HgZn2S3(110) (#36), 7.6 Å slab by DFT-PBEsol → EA 4.18 eV
SrIr2In2(100) (#139), 6.7 Å slab by DFT (r2SCAN) → γ_surf 1.10 J/m2
La4Ni3Sb8 (#115), neutral missing lanthanum atom (13-fold site), simulation box of 30 atoms by HSEsol → density of states within about 0.4 eV of the Fermi energy 0.404 states/eV per atom
Ti2WB2, (100) film, about 9 Å thick (on the ordered crystal's own axes), with Hf for the outermost Ti by hybrid DFT (HSE06) → electron work function 3.65 eV
scheelite-type YVO4 (#88), gadolinium dopant on an yttrium site, 1 of 4 replaced by PBEsol+U → total spin magnetic moment of the cell 6.999 μB, highest spin moment of any atom 6.848 μB
CsHg2GaTe4(001) (#23), 9.4 Å slab by PBEsol+D3 → E_vac − E_VBM 5.26 eV
CrTaF6 (#123) by DFT (LDA) → net magnetic moment μ 0.34 μB/atom
Ti2WCu (P4/mmm), neutral Ti vacancy, 32-atom cell by hybrid DFT (HSE06) → density of states within about 0.4 eV of the Fermi energy 0.765 states/eV per atom
KCuSe (P63/mmc), (11-20) surface, 4.1 Å film by HSE12s → E_vac − E_VBM 4.36 eV
antifluorite Mg2Si(111), 11.0 Å slab by DFT-PBEsol → γ_surf 0.67 J/m2
Ca2ZrSnS6 (P21/c), (010) surface, 14.0 Å film by DFT-PBEsol → mean nearest-neighbour (NN) spacing 2.528 Å, vertical distance between the film's topmost and bottommost nuclei 12.92 Å, shortest nearest-neighbor distance 2.362 Å
RhPt2Zn (#65), neutral antisite zinc on the platinum sublattice, simulation box of 32 atoms by WC → density of states within about 0.4 eV of the Fermi energy 0.750 states/eV per atom
CaNbO3(11-20) (#161), 8.3 Å slab by DFT (r2SCAN) → electron work function 3.02 eV
Ta5W4Mo (P4/mmm) by DFT-PBEsol → average volume per atom 16.5 Å³/atom
FeF2 (#60) by DFT (r2SCAN) (remark: not the ground state) → highest spin moment of any atom 3.626 μB; vs experimental value: FeF2 (rutile, P42/mnm): ordered moment 3.93 μB (single crystal, for Fe, high-energy nonresonant magnetic x-ray diffraction)
BaIrRhP2 (I-4m2) by hybrid DFT (HSE06) → density of states within about 0.2 eV of the Fermi energy 0.405 states/eV per atom
NbCoNiAl (F-43m) by PET-OMat-S (machine-learned potential) → lowest zone-centre optic mode frequency (negative when imaginary) 116.8 1/cm
LiCaGaN2(010) (#14), 6.9 Å slab by DFT (r2SCAN) → E_vac − E_VBM 4.04 eV
Li2SiTeSe2 (#36) by hybrid DFT (HSE06) → effective mass of electrons 0.54 m_0
Cs5CuBi2 (R-3m), (10-10) surface, 9.3 Å film by DFT-PBEsol → electron work function 2.03 eV
ZnSnPBi (#9) by PET-MAD-S 1.6 (machine-learned potential) → Debye temperature (elastic) 225.6 K
Bi2Si3O9 (#176) by DFT (r2SCAN) → heat of formation -2.48 eV per atom
Zr5Ti2N7 (I4/mmm), Nb substituting for Ti, 10% Nb by GAM → density of states within about 0.4 eV of the Fermi energy 0.420 states/eV per atom
SrCu2GeS4 (#154), neutral strontium self-interstitial, 24 atoms per supercell, pure elements as reference by DFT-PBEsol → ΔE_f -0.82 eV